Computed values

Calculations on Zn$_2$TeO$_3$Cl$_2$ (P2$_1$/m) with r2SCAN+rVV10 yield a lowest optical vibration at Γ of 29 cm⁻¹, a highest vibration at Γ, with the longitudinal shift of 766 cm⁻¹ and a least principal static permittivity of 6.93. With r2SCAN meta-GGA, we obtain for Mg$_2$NaRbF$_6$ (I4mm) (remark: without LO-TO splitting) a highest zone-center phonon frequency of 501 cm-1. Calculations on 3R-CuLaO$_2$ with HSE06 hybrid DFT yield a calculated band gap of 3.87 eV. With isotropic Eliashberg theory in PBEsol, we obtain for rhombohedral CaC$_6$ a superconducting temperature by isotropic Eliashberg theory of 10.3 K. Measurements on it find a superconducting temperature of 11.5 K (highest reported value). Calculations on Al$_2$CN$_2$I$_4$ (C2/m) with r2SCAN+D4 yield a density of 3.30 g/cm³ and an energy above competing phases of 104 meV/atom. With r2SCAN meta-GGA, we obtain for Li$_2$CN$_2$ (P6$_3$/mmc) (remark: without LO-TO splitting) a highest zone-center phonon frequency of 2226 cm-1. Measurements on Li2CN2 (I4/mmm) find a highest zone-centre phonon of 2035 cm⁻¹ (powder, diffuse-reflectance FTIR). With r2SCAN meta-GGA, we obtain for Ba7Mg (P4/mmm) a largest atomic moment of 0.13 μB, a magnetisation of 0.01 T, a size of the spin polarisation at Fermi level of 20 % and a lead of parallel spins over the best other order of 70 meV per magnetic atom. With r2SCAN+rVV10, we obtain for BiSbCl4 (P1) a volume of 27.9 Å³/atom. Calculations on CaLu3Pd4 (Im-3m) with DFT (PBEsol) yield a density of 10.45 g/cm³ and a states at Fermi level of 0.50 per eV per atom. With the learned potential PET-MAD, at its own relaxed structure and not DFT's, we obtain for Ga$_2$LiKAs$_2$ (P$\bar{6}$m2) a volume, as a learned potential alone relaxes it of 22.22 Å³ per atom, a formation energy, as a learned potential alone relaxes it of -0.553 eV per atom and an energy above rivals, as a learned potential alone relaxes it of 33 meV per atom. Calculations on B2 RuZr (Pm$\bar{3}$m) with linear response in r2SCAN yield an electron-phonon coupling λ of 0.16. Calculations on LiTeF$_5$ (C2) with DFT-LDA yield a net magnetic moment of 0.00 μB/atom.